DFT results

With PBEsol, we obtain for NiAs-type SnAu (-2.4% equibiaxial strain in (0001)) (remark: without LO-TO splitting) a highest Γ-point phonon frequency of 150 1/cm.
Calculations on NaIBr6 (R-3) with PBEsol (remark: without LO-TO splitting) yield a highest Γ-point phonon frequency of 210 1/cm.
Calculations on CaF2-type nickel disilicide (+3.6% equibiaxial strain in (111)) with MACE-MPA-0 (machine-learned potential) (remark: without LO-TO splitting) yield a highest Γ-point phonon frequency of 284 1/cm.
Calculations on 2H-tungsten diselenide (P63/mmc) with r2SCAN+D3(BJ) (remark: without LO-TO splitting) yield a highest Γ-point phonon frequency of 311 1/cm. As measured, WSe2 (P63/mmc) has a highest zone-centre phonon of 310 cm⁻¹ (resonant Raman scattering).